{"compound": "SrCa5Te6", "space_group": "C2/m", "method": "HSE06", "lattice parameter along the a axis [Å]": 7.880, "unit-cell parameter b [Å]": 13.65, "c-axis length [Å]": 7.879, "crystal density [g/cm³]": 4.381, "mean nearest-neighbour (NN) spacing [Å]": 3.179, "cell angle beta (conventional cell) [deg]": 109.5}
{"compound": "NaLa2CsTe4", "space_group": "P2/m", "method": "PBEsol", "theoretical Eg^dir [eV]": 1.510}
{"compound": "cubic GaN", "method": "PBEsol", "remark": "without LO-TO splitting", "top zone-centre optical mode [cm^-1]": 534, "expt.": "highest zone-centre phonon 552 cm⁻¹"}
{"compound": "TaNiSi", "space_group": "F-43m", "system": "-2% equibiaxial strain in (001)", "method": "r2SCAN", "in-plane ρ0 × λ (⊥ c) [10⁻¹⁶ Ω m²]": 9.073, "ρλ product along [001] [10⁻¹⁶ Ω m²]": 10.38, "E_strained − E_unstrained [meV atom⁻¹]": 11.66, "average in-plane normal stress (+ tensile, − compressive) [GPa]": -6.423}
{"compound": "Mn3Pt2", "space_group": "P4/mmm", "system": "ε_[100] = -1%, uniaxial", "method": "AM05", "remark": "not the ground state; doubtful", "theoretical electronic band gap [eV]": 0.00}
{"compound": "CaIn2SnO6", "space_group": "R3", "method": "PBEsol", "Debye temperature (elastic) [K]": 443.5}
{"compound": "Cd3SnS4", "space_group": "I-42m", "method": "r2SCAN", "lowest q = 0 optical phonon frequency ν_opt (minus sign if imaginary) [cm^-1]": 39.85, "mean clamped-ion dielectric constant": 6.230, "orientationally averaged refractive index in the long-wavelength limit": 2.496}
{"compound": "LiS2", "space_group": "P21/c", "method": "r2SCAN", "cell volume per atom [Å³/atom]": 20.0}